DFT results

At the r2SCAN+rVV10 level, cesium gold sulfide (CsAuS) (Pmma, #51) shows a cell volume per atom of 32.5 Å^3/atom.
According to r2SCAN+U, NaFeAs$_2$O$_7$ (P2$_1$, #4) has a cell volume per atom of 13.1 Å^3/atom.
According to r2SCAN+D4, SCl$_3$ (P-1, #2) has a cell volume per atom of 27.2 Å^3/atom.
According to r2SCAN+rVV10, SbN (Pmn21) has a cell volume per atom of 18.8 Å^3/atom.
At the DFT (PBEsol) level, calcium lutetium scandium oxide (CaLuScO$_4$) (Cmc2$_1$, #36) shows a cell volume per atom of 12.4 Å^3/atom.
At the DFT (PBE) level, La$_2$Au$_2$InBi intermetallic (I-42d, #122) shows a cell volume per atom of 29.5 Å^3/atom.
At the r2SCAN meta-GGA level, NaCo2(PO4)2 (P1) shows a cell volume per atom of 12.7 Å^3/atom.
At the DFT (PBE) level, hafnium iron silicide (HfFeSi) (Pnma, #62) shows a cell volume per atom of 14.6 Å^3/atom.
According to r2SCAN+U+rVV10, sodium iron chloride (Na$_2$FeCl$_4$) (Pbam, #55) has a cell volume per atom of 21.5 Å^3/atom.
At the optB86b-vdW level, Cs2CaSbI (P4/nmm) shows a cell volume per atom of 47.9 Å^3/atom.
At the r2SCAN+U+rVV10 level, Tl$_7$V$_2$O$_2$Br$_8$ (Immm, #71) shows a cell volume per atom of 26.0 Å^3/atom.
At the r2SCAN+rVV10 level, AgBiTe$_2$ (silver bismuth telluride) (P6$_3$mc, #186) shows a cell volume per atom of 32.4 Å^3/atom. Experiment gives AgBiTe2 (P-3m1) a volume of 29.89 Å³/atom (diffraction).
At the r2SCAN+rVV10 level, TlWF7 (R3) shows a cell volume per atom of 14.3 Å^3/atom.
At the r2SCAN+rVV10 level, sodium platinum beryllium arsenide (NaPt$_4$Be$_2$As$_2$) (P4/mmm, #123) shows a cell volume per atom of 16.3 Å^3/atom.
According to DFT (PBE), Pd2MnSn (P4/mmm) has a cell volume per atom of 16.9 Å^3/atom. In experiments on Pd2MnSn (Fm-3m), the volume is 16.25 Å³/atom (diffraction).
At the r2SCAN+rVV10 level, SrScO2F (Cmcm) shows a cell volume per atom of 13.2 Å^3/atom.
At the r2SCAN+rVV10 level, CsTaF$_6$ (cesium hexafluorotantalate) (R-3, #148) shows a cell volume per atom of 17.1 Å^3/atom.
According to HSEsol, KAuS2 (Pmmm) has a cell volume per atom of 25.6 Å^3/atom.
At the DFT (PBE) level, Fe4Co9 (R-3m) shows a cell volume per atom of 11.6 Å^3/atom.
At the r2SCAN+U level, cesium potassium vanadium fluoride (CsKVF$_7$) (P2$_1$/m, #11) shows a cell volume per atom of 17.7 Å^3/atom.
At the r2SCAN meta-GGA level, silver iron fluoride (AgFeF$_5$) (P-1, #2) shows a cell volume per atom of 13.4 Å^3/atom.
According to r2SCAN meta-GGA, radium yttrium manganese oxide (RaYMn$_2$O$_5$) (P222$_1$, #17) has a cell volume per atom of 13.7 Å^3/atom.
According to r2SCAN meta-GGA, ZnGaO(PO$_4$) (C2/m, #12) has a cell volume per atom of 11.8 Å^3/atom.
At the DFT (PBE) level, Cr$_3$C$_2$ (chrome carbide) (Cmcm, #63) shows a cell volume per atom of 8.9 Å^3/atom. In the lab, Cr3C2 (Pnma) shows a volume of 8.98 Å³/atom (diffraction).